Calculated properties

formula & space group & functional & result & experimental value \\
\hline
LaPd4Zn & Cmmm & MACE-MPA-0 (machine-learned potential) & formation energy from the elements -0.72 eV per atom & - \\
alpha-Ta2C & P-3m1 & PET-OMAD-S (machine-learned potential) & V/N 13.6 Å³/atom & volume 13.77 Å³/atom (293 K, diffraction) \\